Computed values

Within r²SCAN+rVV10, monoclinic WHfTe4 [Cm] is found to have a volume of 27.1 Å³/atom. triclinic Hf8AlGa3S2 [P1] was studied in PET-OMAD-S (machine-learned potential), where its volume equals 18.5 Å³/atom. monoclinic Pb2SeTe [P2/m] was studied in HSE06, where its volume equals 31.9 Å³/atom. Cs2KMoBr6 [Fm-3m] was studied in MACE-MPA-0+D3(BJ) (machine-learned potential), where its volume equals 36.8 Å³/atom. TaNb2C3 [P4/nmm] was studied in PET-OMAD-S (machine-learned potential), where its volume equals 11.0 Å³/atom. tetragonal Ca2AgAuPb4 [P-4m2] was studied in r2SCAN, where its volume equals 26.5 Å³/atom. Within PBEsol, AgSnInSe3 [Cmcm] is found to have a volume of 24.1 Å³/atom. Within r²SCAN+SOC, Ti3VMo4Pd4 [I4mm] is found to have a volume of 15.3 Å³/atom. Within HSE06, monoclinic Mg4ZnS3Se2 [Cm] is found to have a volume of 23.5 Å³/atom. monoclinic Mg2ZnCd3SeSTe4 [Cm] was studied in r2SCAN, where its volume equals 30.4 Å³/atom. hexagonal MoNiP [P-62m] was studied in HSE06, where its volume equals 12.0 Å³/atom. In the lab, it shows a volume of 12.24 Å³/atom (diffraction). Within r2SCAN, tetragonal Ta4Nb5 [I4/mmm] is found to have a volume of 18.0 Å³/atom. orthorhombic Sc2Zr3Ti3P4 [Pmm2] was studied in PBEsol, where its volume equals 16.6 Å³/atom. Within PBEsol, tetragonal Ba3LaMg10Si6 [I4mm] is found to have a volume of 24.2 Å³/atom. Within PBEsol, monoclinic Pb2Sn4S3Se3 [P2/m] is found to have a volume of 25.7 Å³/atom. Within rVV10, monoclinic SnPt2O6 [C2/m] is found to have a volume of 12.6 Å³/atom.